Simulation summary

With DFT (r2SCAN), we obtain for Sn3Ge2Si3 (space group P3m1) (at 2 GPa) a length of lattice vector a of 4.102 Å, a c-axis length of 13.82 Å, a density of 4.828 g/cm³, an average nearest-neighbor distance of 2.487 Å, a distance from germanium to the closest atom in its first coordination shell of 2.406 Å and a largest Ge–ligand distance in the first coordination shell of 2.642 Å.
With DFT (r2SCAN), we obtain for cubic Mg2GeSe4 (space group Fd-3m, No. 227) (at 1.5 GPa) a length of lattice vector a of 10.80 Å, a density of 4.604 g/cm³, an average nearest-neighbor distance of 2.472 Å, a distance from germanium to the closest atom in its first coordination shell of 2.392 Å, a largest Ge–ligand distance in the first coordination shell of 2.392 Å and a ΔV/V0 of -2.306 %.
With DFT (r2SCAN), we obtain for tetragonal SrS2 (strontium disulfide) (space group I4/mcm, No. 140) a length of lattice vector a of 6.129 Å, a c-axis length of 7.686 Å, a density of 3.491 g/cm³ and an average nearest-neighbor distance of 2.437 Å. Experiment gives it a = 6.095, c = 7.616 Å (cell quoted from ICSD entry 642).
With DFT (r2SCAN), we obtain for cubic Rb3TeF (space group Pm-3m, No. 221) a length of lattice vector a of 5.523 Å, a density of 3.971 g/cm³, an average nearest-neighbor distance of 2.990 Å and an average distance d_avg from Rb to the 2 nearest atoms of 2.762 Å.
With DFT (r2SCAN), we obtain for rhombohedral In3GaAs3Sb (space group R3m, No. 160) a length of lattice vector a of 4.327 Å, a c-axis length of 42.34 Å, a density of 5.521 g/cm³ and an average nearest-neighbor distance of 2.599 Å.
With DFT (r2SCAN), we obtain for TaNi2Al (space group Fm-3m) a length of lattice vector a of 5.935 Å, a density of 10.34 g/cm³, an average nearest-neighbor distance of 2.570 Å, a distance from aluminum to the closest atom in its first coordination shell of 2.570 Å and a largest Al–ligand distance in the first coordination shell of 2.570 Å. In the lab, it shows a = 5.949 Å (Cu2MnAl type).
With DFT (r2SCAN), we obtain for tetragonal Sc4InN5 (space group I4/m, No. 87) a length of lattice vector a of 7.187 Å, a c-axis length of 4.536 Å, a density of 5.169 g/cm³ and an average nearest-neighbor distance of 2.215 Å.
With DFT (r2SCAN), we obtain for tetragonal barium lead oxide a length of lattice vector a of 6.017 Å, a c-axis length of 8.708 Å, a density of 8.271 g/cm³, an average nearest-neighbor distance of 2.290 Å, a distance from barium to the closest atom in its first coordination shell of 2.774 Å and a largest Ba–ligand distance in the first coordination shell of 3.008 Å. As measured, BaPbO3 (perovskite type) has a density of 8.352 g/cm³ (X-ray cell volume).